DFT results

We ran DFT (r2SCAN) on GeTa5 [Cmmm, orthorhombic] (at the lattice parameters of Ta5Sn) (remark: without LO-TO splitting) and found that its ω_max(Γ) is 181 cm⁻¹.

We ran hybrid DFT (HSE06) on YZrSn4 [F-43m] (remark: without LO-TO splitting) and found that its ω_max(Γ) is 203 cm⁻¹.

We ran DFT (PBEsol) on chalcopyrite GeP2Zn (remark: without LO-TO splitting) and found that its ω_max(Γ) is 386 cm⁻¹. In experiments on it, the highest zone-centre phonon is 399 cm⁻¹ (optical phonon spectroscopy).

We ran HISS on Ca2HgRh2 [Immm, orthorhombic] (remark: without LO-TO splitting) and found that its ω_max(Γ) is 217 cm⁻¹.

We ran DFT (r2SCAN) on GeNi [P4/nmm, tetragonal] ((110) plane strained biaxially by -3%) (remark: without LO-TO splitting) and found that its ω_max(Γ) is 339 cm⁻¹.

When Al2O6Sr3 [I4/mmm, tetragonal] ((001) plane strained biaxially by +0.8%) is calculated with DFT (r2SCAN) (remark: without LO-TO splitting), the ω_max(Γ) is 748 cm⁻¹.

When Hf3O8Sn [I-42m, tetragonal] is calculated with r2SCAN+D3(BJ)-ATM (remark: without LO-TO splitting), the ω_max(Γ) is 731 cm⁻¹.

When F6IK [R-3, rhombohedral] is calculated with DFT (PBEsol) (remark: without LO-TO splitting), the ω_max(Γ) is 559 cm⁻¹.